When a neutral Al vacancy defect (Vac_{Al}) in fluorite-type CuAl2 (48-atom cell) is calculated with r²SCAN, the mean outward relaxation of the nearest neighbours around the defect is 0.001 Å and the displacement d_max of the most displaced host atom is 0.026 Å.

When Cl substituting for S in TaMoS2Se2 (P-6m2) (under -3% of biaxial strain in the (0001) plane (on the ordered crystal's own axes), 1 in 8) is calculated with PET-OMat-S (machine-learned potential) (remark: doubtful: it includes the strain energy of another functional's geometry), the substitution energy E_sub is 0.57 eV.

We ran WC on FeZrRbAs2 (I-4m2, no. 119) (remark: doubtful: it includes the strain energy of another functional's geometry) and found that its enthalpy of formation is -0.55 eV per atom.

When the (111) surface of bcc Fe (Im-3m) (7.3 Å film) is calculated with GGA-PBE, the magnetic moment is 2.52 μB per atom.

When the (110) surface of fluorite cadmium difluoride (Fm-3m, no. 225) (5.8 Å film) is calculated with GGA-PBE, the theoretical minimum direct energy gap is 2.841 eV. Experimentally, bulk CdF2 (Fm-3m) has a smallest direct gap of 8.7 eV.

We ran r²SCAN on Ga6P3SbAs2 (Pm) and found that its D_calc is 4.843 g cm⁻³, its average nearest-neighbor distance is 2.399 Å, its lattice parameter a is 6.908 Å, its lattice constant b is 3.984 Å, its c is 9.753 Å and its lattice angle β of the conventional cell is 90.01 °.

When the (11-20) surface of ordered In0.5Al0.5As0.5Sb0.5 (P3m1, no. 156) (10.8 Å film) is calculated with GGA-PBEsol, the average nearest-neighbor distance is 2.541 Å, the slab thickness d between the centres of the outermost atoms is 9.200 Å and the minimum nearest-neighbour distance is 2.408 Å.

When a neutral Li interstitial in In3GaN4 (R3m) (32-atom cell, from the pure elements) is calculated with PET-OMat-S+D3(BJ) (machine-learned potential), the formation energy E_f is -0.57 eV.

When Na substituting for Hf (Na_{Hf}) in ordered Hf0.25Zr0.25Ti0.5N (P2/m, no. 10) (1 in 4) is calculated with GGA-PBE, the electronic density of states near the Fermi level (within about 0.4 eV) is 0.368 states/eV per atom.

We ran HSE06@PBE on the (110) surface of zinc-blende aluminium nitride (9.2 Å film) and found that its E_vac − E_VBM is 6.58 eV. In the lab, AlN (P63mc) shows an ionisation energy of 9.5 eV (air-exposed epitaxial film, unchanged after sputter and anneal, synchrotron ARUPS).

We ran SevenNet-0 (machine-learned potential) on a neutral C interstitial (C_{i}) in 15R-carborundum (40-atom cell, C-rich) and found that its formation energy E_f is 3.92 eV.

We ran GGA-PBE on the (11-20) surface of InBP2 (P3m1, no. 156) (7.2 Å film) and found that its CBM depth below vacuum is 4.24 eV.